First-principles data

We ran DFT (r2SCAN) on GeCSi$_2$O$_8$ in P3 (pressurized to 15 GPa) and found that its electron band mass is 0.70 m_0. We ran PBE+U on TiMnMoO$_7$ in P$\bar{1}$ and found that its maximum spin magnetic moment on a single atom is 3.000 Bohr magnetons. When TaWO4 in Cmmm is calculated with DFT (PBE), the volume is 12 Å3/atom. We ran DFT (PBE) on a sheet of ReSSe and found that its DOS near E$_F$ (about ±0.2 eV) is 0.533 states/eV per atom. When PtCu3 in Pm-3m is calculated with DFT (PBEsol), the Hill-averaged Poisson ratio is 0.357, the polycrystalline longitudinal sound velocity is 4.645 km/s, the transverse acoustic velocity v$_T$ in polycrystalline form is 2.189 km/s and the Debye temperature from elastic constants is 317.3 K. When CoMnV$_2$O$_7$ in C2 (uniaxial [010] strain of -3%) is calculated with MACE-MPA-0 (machine-learned potential), the energy relative to the unstrained structure is 2.744 meV atom⁻¹ and the uniaxial stress (+ tensile, − compressive) is -2.144 GPa. When Rb$_2$CaH$_4$ in I4/mmm (biaxial ε$_∥$ = -3%, (110) plane) is calculated with rVV10, the electron band mass is 0.75 m_0. When PbHgTe$_2$ in R$\bar{3}$m is calculated with vdW-DF-cx, the formation energy from the elements is -0.2 eV/atom. We ran DFT (PBE) on tetragonal perovskite PbTiO$_3$ (uniaxial [001] strain of -0.8%) and found that its unit cell dimension a is 3.848 angstrom, its unit cell dimension c is 4.723 angstrom, its mass per unit volume is 7.198 g/cm³, its nearest-neighbor distance averaged over all atoms is 1.994 angstrom, its minimum first-shell distance around Ti is 1.747 angstrom and its maximum first-shell bond length around titanium is 1.747 angstrom. Experiment gives unstrained PbTiO3 (P4mm) a density of 7.96 g/cm³. Experiment gives unstrained PbTiO3 (P4mm) a = 3.905, c = 4.156 Å (298 K, diffraction). When Cu$_2$Mn$_2$OF$_6$ in Fd$\bar{3}$m is calculated with PBE+U, the formation energy from the elements is -2.0 eV/atom. When Nb7V in P2/m (+0.8% uniaxial strain along [010]) is calculated with DFT (PBEsol), the maximum first-shell bond length around niobium is 3.304 angstrom and the mean strain normal to the load axis is -0.356 %. We ran EAM (force field) on PdFe$_2$ in C2/c (remark: without LO-TO splitting) and found that its highest Γ-point phonon frequency is 243 cm^-1. We ran MACE-MPA-0 (machine-learned potential) on Li3BIn in Pm-3m (on the lattice of Sc3BIn) and found that its bulk modulus K is 11 GPa. When high-pressure rhombohedral KO$_3$Cl is calculated with HSE06@PBE, the theoretical smallest direct gap is 6.761 eV. Measurements on KO3Cl (P21/m) find a band gap of 8.0 eV (reflection and photoemission yield spectra). We ran rev-vdW-DF2 on W$_3$NbS$_7$Se in P3m1 and found that its volume is 19 Å3/atom. We ran DFT (LDA) on AlB2-type ScB2 in P6/mmm (at 3 GPa) and found that its DOS near E$_F$ (about ±0.2 eV) is 0.299 states/eV per atom and its average Fermi velocity is 6.108 10⁵ m/s. We ran HSE06@PBE on a 2D sheet of GaTe (ε$_{biax}$ = +1.5% in plane) and found that its theoretical smallest direct gap is 1.998 eV. When HfMoN$_2$ in P$\bar{6}$m2 is calculated with r²SCAN+D3(BJ)+SOC, the formation energy from the elements is -1.0 eV/atom. When AlBNAs in R3m is calculated with DFT (PBE), the lowest optical phonon frequency at Γ (imaginary shown as negative) is 157.1 cm^-1. When LaZn$_3$C$_2$ in P6/mmm is calculated with r²SCAN+rVV10, the formation energy from the elements is 0.6 eV/atom. We ran PET-OMat-S (machine-learned potential) on NiSi in Pmmn (uniaxial [010] strain of +1.2%) and found that its volume is 12 Å3/atom. In experiments on unstrained NiSi (Pnma), the volume is 12.15 Å³/atom (diffraction). When NiSi$_2$ in Fm$\bar{3}$m is calculated with DFT (PBEsol), the bulk modulus K is 158 GPa. When HfTiV$_2$O$_8$ in C222 (in the HfTiZr$_2$O$_8$ lattice) is calculated with DFT (r2SCAN) (remark: doubtful), the DOS near E$_F$ (about ±0.4 eV) is 0.443 states/eV per atom and the DOS spin polarization near E$_F$ is 99.99 %. We ran MACE-MPA-0 (machine-learned potential) on Ag in I4/mmm and found that its volume is 18 Å3/atom. In experiments on Ag (Fm-3m), the volume is 17.06 Å³/atom (diffraction).